formula	space group	case	expt.	method	remark	result
ZrTiW2N2(010) slab	Amm2	7.0 Å film	-	r²SCAN	doubtful: the cell's symmetry or starting geometry may have kept it from a lower structure	workfunction 4.41 eV
YTaO4	P21	(100) surface, 10.2 Å film	bulk YTaO4 (C2/c): band gap = 5.0 eV (transmittance)	HSE06@PBE	-	calculated minimum vertical band gap 4.815 eV
WMo3N4	P-3m1	-	-	r²SCAN	-	lattice parameter a 2.846 Å; c 11.47 Å
HfZrS4	P2/m	sheet, 2 layers	-	PBE+D3(BJ)	-	energy of cleavage 0.42 J m-2